Task: estimate the r2SCAN meta-GGA result for Pd2GeSb (space group P21/m).
Answer: modulus of rigidity (G) 26 GPa and Young's modulus (Y) 73 GPa

Task: estimate the r2SCAN meta-GGA result for monoclinic FeAsO4.
Answer: modulus of rigidity (G) 40 GPa and Young's modulus (Y) 104 GPa

In experiments on ZnTe (F-43m), the shear modulus is 23.4 GPa and the Young's modulus is 61.1 GPa.
Task: estimate the r2SCAN+rVV10 result for wurtzite ZnTe (space group P63mc).
Answer: modulus of rigidity (G) 25 GPa and Young's modulus (Y) 64 GPa

Task: estimate the r2SCAN meta-GGA result for K4Hf3Ti9N16 (space group Pm).
Answer: modulus of rigidity (G) 109 GPa and Young's modulus (Y) 270 GPa

Q: What does r2SCAN meta-GGA give for Na2PtCuSn2 (space group P3m1)?
A: The modulus of rigidity (G) is 26 GPa and the Young's modulus (Y) is 65 GPa.

Q: What does r2SCAN meta-GGA give for WPt3 (space group Cm)?
A: The modulus of rigidity (G) is 128 GPa and the Young's modulus (Y) is 336 GPa.

Q: What does r2SCAN+rVV10 give for KLa7Pt2Rh2Te6 (space group P-3m1)?
A: The modulus of rigidity (G) is 20 GPa and the Young's modulus (Y) is 54 GPa.

Task: estimate the r2SCAN meta-GGA result for GdPaHf6O16 (space group P1).
Answer: modulus of rigidity (G) 90 GPa and Young's modulus (Y) 228 GPa

Q: What does r2SCAN meta-GGA give for KGeTaO5 (space group Pna2_1)?
A: The modulus of rigidity (G) is 47 GPa and the Young's modulus (Y) is 115 GPa.

Q: What does r2SCAN+rVV10 give for ordered Hf1.5Ti1.5Ru4Sn (space group Pm-3m)?
A: The modulus of rigidity (G) is 117 GPa and the Young's modulus (Y) is 300 GPa.

Q: What does r2SCAN meta-GGA give for K5Ba3Bi4Hf4O24 (space group P-43m)?
A: The modulus of rigidity (G) is 93 GPa and the Young's modulus (Y) is 230 GPa.

Task: estimate the r2SCAN+U+rVV10 result for MgMo3F20 (space group P2_1/c).
Answer: modulus of rigidity (G) 8 GPa and Young's modulus (Y) 21 GPa